First-principles data

Mo4AlSnC2 (P-6m2), on the lattice of Nb4AlSnC2 by LDA → D(E) averaged from about 0.2 eV below to about 0.2 eV above EF 0.730 states/eV per atom
hexagonal palladium monotelluride, -2.4% biaxial strain in the (10-10) plane by PET-MAD-S 1.6 (machine-learned potential) (remark: without LO-TO splitting) → highest-frequency Γ mode without LO–TO splitting 181 cm⁻¹
Ga2AlBSb4 (P3m1), -1% biaxial strain in the (0001) plane by r2SCAN → lowest ω_opt(Γ) (< 0 if imaginary) 39.66 cm⁻¹
Bi2TmO4Br (P4/mmm, #123), +1.5% biaxial strain in the (001) plane by PBEsol → unit-cell parameter a 3.903 Å, unit-cell parameter c 8.992 Å, crystal density 8.860 g/cm^3, avg. NN distance rNN 2.407 Å, shortest O–X distance (X in the first shell) 2.241 Å, largest O–ligand distance in the first coordination shell 2.372 Å [observed: unstrained Bi2TmO4Br (P4/mmm): a = 3.853, c = 9.137 Å (powder X-ray diffraction)]
intermetallic V6RhNi (Pm-3, #200) by SCAN+rVV10 → V/N 13 Å³ per atom
intermetallic PdAg3 (I4/mmm, #139) by HSE06 → V/N 17 Å³ per atom
BeCd3TeS3 (R3m) by HSE06 → lowest ω_opt(Γ) (< 0 if imaginary) 48.05 cm⁻¹
wurtz-stannite Cu2MgSiSe4 by PBEsol → lowest ω_opt(Γ) (< 0 if imaginary) 40.87 cm⁻¹
HfSnSSe3 (P3m1, #156) by r²SCAN+D3(BJ) → electron band mass 0.41 mₑ
GeSiC2 (R3m), at 20 GPa by PBEsol → V/N 11 Å³ per atom
intermetallic Au3Ag2 (C2/m, #12), at 8 GPa by PBEsol → calculated band gap Eg 0.0 eV
PbGe2S6 (Fdd2, #43) by PBEsol (remark: doubtful: the cell's symmetry or starting geometry may have kept it from a lower structure) → orientationally averaged electronic relative permittivity εr,∞ 8.902
zinc silver gallium telluride ZnAgGaTe3 (Cm, #8) by r2SCAN (remark: doubtful) → directionally averaged hole effective mass (harmonic mean) 0.185 mₑ
CuIn3Sb2Te2 (P-4m2), -2% uniaxial strain along [100] by r2SCAN → V/N 32 Å³ per atom
CoPt3 (Pm-3m) by HSE06 (remark: without LO-TO splitting) → highest-frequency Γ mode without LO–TO splitting 206 cm⁻¹
lutetium indium bismuth oxide Lu2InBiO6 (R3, #146) by HSE06 → calculated band gap Eg 3.7 eV
RuRb2ClBr5 (I4mm, #107) by PET-OMat-S (machine-learned potential) → C44 6.64 GPa, polycrystalline Poisson's ratio ν (Hill average) 0.272, polycrystalline P-wave velocity 2.053 km s⁻¹, vt (polycrystal) 1.149 km s⁻¹, elastic Debye temperature θD 118.2 K
ZnAuCsTeSe (C2/m, #12) by r2SCAN → electron band mass 0.33 mₑ
intermetallic TiCuAl (Imma, #74) by EAM (force field) → V/N 15 Å³ per atom
intermetallic MoIrAl (Imma, #74) by WC → D(E) averaged from about 0.2 eV below to about 0.2 eV above EF 0.704 states/eV per atom
Ga3AlPBi2As (Pmm2, #25) by r2SCAN → crystal density 5.978 g/cm^3, avg. NN distance rNN 2.518 Å, unit-cell parameter a 4.194 Å, b-axis lattice constant 8.395 Å, unit-cell parameter c 5.995 Å, mean As–neighbor distance (4 nearest neighbors) 2.520 Å
PbSe2 (I4/mcm), -1.5% uniaxial strain along [100] by optB88-vdW → V/N 29 Å³ per atom
cubic mercury telluride (F-43m, #216), at 2 GPa by PET-OMat-S (machine-learned potential) → V/N 35 Å³ per atom [observed: HgTe (F-43m) at ambient pressure: volume 34.01 Å³/atom (diffraction)]
rock-salt tantalum carbide (Fm-3m, #225), +1.6% biaxial strain in the (110) plane by r²SCAN+SOC → D(E) averaged from about 0.2 eV below to about 0.2 eV above EF 0.310 states/eV per atom, average Fermi velocity 9.670 10⁵ m/s, orientationally averaged unscreened plasma frequency 8.252 eV, product of resistivity and electron mean free path, averaged over directions 7.171 10⁻¹⁶ Ω m², mean in-plane stress (negative in compression) 10.32 GPa [observed: unstrained TaC (Fm-3m): plasma energy 7.9 eV (fit to optical phase data)]